DFT results

| Compound | Space group | Case | experimental value | Functional | Remark | Result |
|---|---|---|---|---|---|---|
| orthorhombic Pt2GaSb | Pmn21 | - | - | PBEsol | - | DOS near EF (about ±0.2 eV) 0.259 states/eV per atom |
| monoclinic WTeS | C2/m | isolated sheet, 2-layer slab | - | HSE06@PBE | - | computed energy band gap 1.4 eV |
| LaGaTe3 | P3m1 | neutral Te-on-Ga antisite, 35-atom cell | - | optB88-vdW | - | total spin moment per cell 0.957 Bohr magnetons; maximum site-projected spin moment 0.322 Bohr magnetons |
| tetragonal Ba2LiInO4 | P4/mmm | La incorporated on the Ba sublattice (LaBa), 25% La-doped | - | optB88-vdW | - | computed widest band gap in the vicinity of the Fermi level 1.678 eV; computed energy gap between occupied and unoccupied states 0.000 eV |
| NiAs-type vanadium phosphide | - | - | formation enthalpy -255.2 kJ/mol (298 K) | PBE | doubtful: it includes the strain energy of another functional's geometry | E_f -0.8 eV per atom |
| SiTe2 | I-42d | (110) surface, 11.1 Å film | - | PBE0@PBE | - | computed energy band gap 2.3 eV |
| trigonal Si2CGe | P3m1 | - | - | PBEsol | - | volume per atom 15 A^3/atom |
| orthorhombic MnCoP | Pnma | - | - | SevenNet-l3i5 (machine-learned potential) | - | E_f -0.7 eV per atom |
| rhombohedral Ge4Si3C | R3m | neutral vacancy on the Ge sublattice (VGe) (site 4 of 4), 32-site supercell, all Δμ = 0 relative to the elemental phases | - | PET-OMat-S (machine-learned potential) | - | defect formation energy 1.7 eV |
| monoclinic HfTi2VO8 | P2 | La incorporated on the Hf sublattice (La_{Hf}), 1 of 4 replaced | - | B3LYP | doubtful | computed widest band gap in the vicinity of the Fermi level 1.053 eV |
| delafossite InCuO2 | R-3m | - | - | PBEsol | - | density 6.381 g/cm^3; ⟨dNN⟩ 1.915 Å; average nearest-neighbor distance around In (CN = 6) 2.185 Å |
| Li2In2SeS3 | C2 | neutral Se-on-S antisite (site 2 of 2), 48-atom cell, from the pure elements | - | r2SCAN | - | defect formation energy 0.2 eV |
| rhombohedral Ga3B2As4Sb (11-20) surface | R3m | 7.7-Å-thick slab | - | PBE | - | E_vac − E_VBM 4.9 eV |
| SnGeTe2 | Cm | (010) surface, 12.9 Å film | - | r2SCAN | - | ⟨dNN⟩ 2.827 Å; film thickness (nucleus to nucleus) 11.01 Å; shortest interatomic distance d_min 2.731 Å |
| monoclinic GeSiN2O | Cm | F incorporated on the O sublattice (FO) (next to 2 Ge), 1 of 6 replaced | - | PBE | doubtful | total spin moment per cell 0.926 Bohr magnetons |
| trigonal Co2PtNi9 | P-3m1 | - | - | PBE | - | DOS near EF (about ±0.4 eV) 1.435 states/eV per atom; spin polarization near the Fermi level -67.86 %; maximum site-projected spin moment 1.828 Bohr magnetons |
| PbPTe3 | R-3 | sheet, 2 layers | - | rSCAN | - | CBM depth below vacuum 4.1 eV |
| rhombohedral BP (boron phosphide) | R-3m | (11-20) facet, 9.7-Å-thick slab | - | PBEsol | doubtful: it includes the strain energy of another functional's geometry | surface energy 2.1 J/m2 |
| tetragonal GeSc2Te4 | I-4m2 | neutral vacancy on the Sc sublattice (VSc) (site 1 of 2), 35-site supercell, all Δμ = 0 relative to the elemental phases | - | PBE | - | defect formation energy 3.5 eV |
| monoclinic Hf4PtCd (100) surface | C2/m | 5.8-Å-thick slab | - | PBEsol | - | E_vac − EF 4.0 eV |
| orthorhombic HfZr2N3 | Immm | - | - | PBE | - | DOS near EF (about ±0.2 eV) 0.312 states/eV per atom |
| Pt2Mo-type VNi2 (110) surface | Immm | 4.1-Å-thick slab | - | LDA | - | E_vac − EF 4.8 eV |
| orthorhombic CrGe2S3 | Immm | - | - | r2SCAN | - | DOS near EF (about ±0.4 eV) 0.252 states/eV per atom; spin polarization near the Fermi level 98.53 %; maximum site-projected spin moment 3.777 Bohr magnetons |
| monoclinic YLuCl6 | C2 | - | - | PET-OMAD-S+D3(BJ) (machine-learned potential) | - | bulk modulus 12 GPa |
| HfTiO4 | I-4m2 | - | - | PBEsol | - | volume per atom 13 A^3/atom |
| orthorhombic HfZrO4 (HZO) | Pmmn | (100) facet, 5.3-Å-thick slab | - | LDA | - | CBM depth below vacuum 2.4 eV |
| rhombohedral MgHgZn3S5 (11-20) surface | R3m | 3.9-Å-thick slab | - | PBEsol | - | surface energy 0.3 J/m2 |
| α-stannous oxide | P4/nmm | isolated sheet, 3-layer slab | SnO (P4/nmm): electron affinity 3.8 eV (printed film about 4 nm thick, UPS) | LDA | - | CBM depth below vacuum 4.3 eV |
| W3MoS8 | Imm2 | neutral S vacancy (site 3 of 4), 24-atom cell | Mo0.25W0.75S2 (alloy, P63/mmc): optical gap 1.9 eV (1 layer, reflectance contrast at room temperature) | PBE+D3(BJ) | - | computed widest band gap in the vicinity of the Fermi level 0.444 eV; computed energy gap between occupied and unoccupied states 0.444 eV |
| monoclinic Nb2W2CN3 | Pm | - | - | PBEsol | - | DOS near EF (about ±0.4 eV) 0.225 states/eV per atom |
| hexagonal Cu3Sn | P63/mmc | - | Cu3Sn (Cmcm): volume 14.28 Å³/atom (293 K, diffraction) | PBEsol | - | volume per atom 14 A^3/atom |
| tetragonal SrLaGaO4 (strontium lanthanum gallate) | I4mm | (100) facet, 7.7-Å-thick slab | - | PBE | - | E_vac − E_VBM 4.4 eV |